Simulation summary

Compound & Space group & Case & Method & Remark & Result & expt. \\
\hline
Al6PSb5 & Pmmm, no. 47 & at a pressure of 6 GPa & DFT-r2SCAN & - & a-axis lattice constant 3.134 Å; unit cell dimension b 6.997 Å; lattice constant c 10.58 Å; density 5.737 g/cm^3; mean nearest-neighbor separation 2.810 Å; shortest P–neighbor distance in the first coordination shell 2.569 Å & - \\
famatinite-type Cu3AsSe4 & - & +0.5% (110) biaxial strain & DFT-r2SCAN & - & a-axis lattice constant 5.568 Å; lattice constant c 11.11 Å; density 5.605 g/cm^3; mean nearest-neighbor separation 2.397 Å; shortest Se–neighbor distance in the first coordination shell 2.384 Å; first-shell Se bond distance (max.) 2.462 Å & unstrained Cu3AsSe4 (I-42m): density 5.74 g/cm³ (298 K, pycnometric); unstrained Cu3AsSe4 (tetragonal, sphalerite-like, I-42m): a = 5.57, c = 10.957 Å \\
Zr3Pd2NiAl3 & P-62m, no. 189 & -1% [11-20] uniaxial strain & DFT-r2SCAN & - & a-axis lattice constant 7.048 Å; lattice constant c 3.576 Å; density 6.781 g/cm^3; mean nearest-neighbor separation 2.631 Å; shortest Ni–neighbor distance in the first coordination shell 2.461 Å; first-shell Ni bond distance (max.) 2.468 Å & - \\
Cu2HgSnS4 & Fmm2, no. 42 & - & DFT-r2SCAN & - & a-axis lattice constant 7.903 Å; unit cell dimension b 7.909 Å; lattice constant c 10.93 Å; density 5.588 g/cm^3; mean nearest-neighbor separation 2.358 Å & Cu2HgSnS4 (tetragonal, I-42m): density 5.56 g/cm³ \\
Y3Au2Ag3 & P-62m & - & DFT-r2SCAN & - & a-axis lattice constant 7.463 Å; lattice constant c 3.758 Å; density 9.017 g/cm^3; mean nearest-neighbor separation 2.943 Å; shortest Y–neighbor distance in the first coordination shell 2.959 Å; first-shell Y bond distance (max.) 3.381 Å & - \\
Al6Te2Se3S & P3m1, no. 156 & - & HSE06+D3 & - & a-axis lattice constant 3.817 Å; lattice constant c 25.42 Å; density 3.552 g/cm^3; mean nearest-neighbor separation 2.491 Å; shortest Te–neighbor distance in the first coordination shell 2.601 Å; first-shell Te bond distance (max.) 2.601 Å & - \\
C16H4F6P2O2 & P-1, no. 2 & - & r2SCAN+D3(BJ) & doubtful: two programs disagree under rVV10 & a-axis lattice constant 3.733 Å & - \\
WPd3Cu2 & P4/mmm, no. 123 & +1% (001) biaxial strain & DFT-r2SCAN & - & a-axis lattice constant 2.802 Å; lattice constant c 10.62 Å; density 12.55 g/cm^3; mean nearest-neighbor separation 2.633 Å; shortest Pd–neighbor distance in the first coordination shell 2.588 Å; first-shell Pd bond distance (max.) 2.802 Å & - \\
C4H10 & P21/c & at 1 GPa & HSE06+D3 & - & a-axis lattice constant 5.486 Å; unit cell dimension b 4.976 Å; lattice constant c 7.466 Å; density 0.980 g/cm^3; mean nearest-neighbor separation 1.092 Å; shortest H–neighbor distance in the first coordination shell 1.090 Å & C4H10 (P21/c): a = 5.708, b = 5.174, c = 7.87 Å (65 K, neutron powder diffraction, on the paper's own axes) \\
NbF4 & I4/mmm, no. 139 & - & r2SCAN+rVV10 & - & a-axis lattice constant 4.069 Å; density 4.346 g/cm^3; mean nearest-neighbor separation 1.939 Å & a = 4.083 Å (SnF4 type), density 4.13 g/cm³ (tetragonal, X-ray density) \\
monoclinic Ag2CO3 & - & -0.75% [100] uniaxial strain & DFT-r2SCAN & - & a-axis lattice constant 3.150 Å; unit cell dimension b 9.661 Å; lattice constant c 4.922 Å; density 6.125 g/cm^3; mean nearest-neighbor separation 1.600 Å; shortest C–neighbor distance in the first coordination shell 1.288 Å & Ag2CO3 (P21/m): a = 4.852, b = 9.553, c = 3.255 Å (diffraction structure refinement, on the paper's own axes); unstrained Ag2CO3 (monoclinic, P21/m): density 6.077 g/cm³ (293 K) \\
AuCoS2 & P2/c, no. 13 & - & DFT-PBEsol & - & a-axis lattice constant 6.714 Å; unit cell dimension b 3.313 Å; lattice constant c 5.815 Å; density 8.301 g/cm^3; mean nearest-neighbor separation 2.231 Å; angle between the a and c axes of the conventional cell 98.09 deg & - \\